Compound & Symmetry & Theory & V/N [Å3/atom] & expt. \\
\hline
Pd6Te5Se & No. 189 & DFT (r2SCAN) & 21.2 & - \\
SiS2F12 & No. 148 & HSE06+D3 & 14.9 & - \\
NaGaSb4 & No. 62 & r²SCAN+rVV10 & 30.1 & - \\
wurtzite BeO & - & DFT (r2SCAN) & 6.8 & volume 6.90 Å³/atom (diffraction) \\
MgBe2O3 & No. 44 & hybrid DFT (HSE06) & 8.2 & - \\
BeHfO3 & R-3c & DFT (r2SCAN) & 10.4 & - \\
Al2WSiON4 & No. 186 & r²SCAN+rVV10 & 10.2 & - \\
RaB6 & No. 221 & DFT (r2SCAN) & 11.5 & - \\
ZnSb2 & No. 14 & r²SCAN+rVV10 & 30.5 & - \\
Lu2AlO3(PO4) & No. 8 & hybrid DFT (HSE06) & 12.9 & - \\
As2Te2Se & No. 14 & r²SCAN+rVV10 & 29.5 & - \\
YBe2(BO3)2(OH)·H2O & P1 & r²SCAN+rVV10 & 9.2 & - \\